Formula, Space group, Case, Method, Volume [Å³/atom], observed
SnZnS2, R-3m, +1% uniaxial strain along [0001], rev-vdW-DF2, 25, -
SnSi5C4Ge2, P3m1, +1% biaxial strain in the (10-10) plane, GFN1-xTB (tight binding), 15, -
zinc-blende CuCl, F-43m, -, PET-OMAD-S+D3(BJ) (machine-learned potential), 18, volume 19.90 Å³/atom (diffraction)
rhombohedral ordered Ge1.5Si1.5N4, R3, -, PET-OMAD-S (machine-learned potential), 10, -
orthorhombic Al2B4N3P3, Amm2, -, r²SCAN+rVV10, 14, -
orthorhombic ordered Ge0.75Si0.25O2, Cmmm, +1.5% biaxial strain in the (001) plane, PET-OMAD-S (machine-learned potential), 9, -
trigonal Ta7CrN8, P-3m1, -, SevenNet-l3i5 (machine-learned potential), 11, -
GaAl6P7, Cm, -3% biaxial strain in the (010) plane, GFN1-xTB (tight binding), 21, -
cubic antiperovskite Ca3SnO, -, -, r²SCAN, 22, volume 22.59 Å³/atom (diffraction)
orthorhombic CsPbBr3, -, -, MACE-MPA-0+D3(BJ) (machine-learned potential), 38, "volume 39.66 Å³/atom (293 K, diffraction)"
rutile HfO2, -, started as rutile, PET-OMAD-S (machine-learned potential), 12, HfO2 (P21/c): volume 11.53 Å³/atom (diffraction)
tetragonal Sr2TiSnO6, I4/m, -, GGA-PBE, 13, -